Computed values

Calculations on TiVGeSi3 (C2, #5) (+1.6% [001] uniaxial strain) with RPBE yield an electronic DOS in a window of about ±0.2 eV centered on the Fermi energy of 0.351 states/eV per atom.
With PET-OMat-S (machine-learned potential), we obtain for Ag5CuSn2 (P21/m, #11) (+2.4% [001] uniaxial strain) an average volume per atom of 19 Å³/atom.
Calculations on Hf3SnC2 (P-3m1) with r2SCAN yield a volumetric mass density of 10.27 g/cc, an average distance from each atom to its closest neighbor of 2.065 Å, a lattice parameter a of 6.459 Å, a c-axis length of 6.067 Å and an average of the 2 shortest interatomic distances from the Hf site of 2.167 Å. Experimentally, Hf3SnC2 (P63/mmc) has a density of 12.3 g/cm³ (theoretical density from lattice parameters).
Calculations on SrPtSb (P-6m2, #187) with r2SCAN (remark: without LO-TO splitting) yield an ω_max(Γ) of 186 cm⁻¹.
Calculations on Na2CoV2O7 (P-421m) with PBE+U yield a maximum spin magnetic moment on a single atom of 2.670 μB.
Calculations on α-Si3N4 with LAK (remark: doubtful: differences from other cells or methods may come from unequal k-meshes, smearings or other settings) yield an average electron effective mass of 0.57 m0. In experiments on Si3N4 (amorphous), the electron mass is 0.5 m_e (film, approximate value).
Calculations on K2AuAsCl6 (Fm-3m, #225) with WC (remark: doubtful: it includes the strain energy of another functional's geometry) yield a formation energy from the elements of -1.3 eV per atom.
Calculations on W2SSe3 (C2/m, #12) with rev-vdW-DF2 yield a calculated E_g (direct) of 1.300 eV.
Calculations on a 2D sheet of V2MoO8 (uniaxial ε = +1% along the shortest lattice translation) with PBEsol (remark: doubtful) yield an ionization potential of 8.2 eV.
Calculations on Ba2TiSnO6 (Pmm2, #25) with PBEsol yield a formation energy from the elements of -2.7 eV per atom.
With SCC-DFTB (tight binding), we obtain for hcp Ag (P63/mmc) (+1% uniaxial strain along [0001]) an average volume per atom of 19 Å³/atom. In experiments on unstrained Ag (P63/mmc), the volume is 17.81 Å³/atom (diffraction).
Calculations on Al2PAs (R3m, #160) (+0.75% biaxial strain parallel to (11-20)) with PBEsol yield a strain perpendicular to the (11-20) plane of -0.469 %.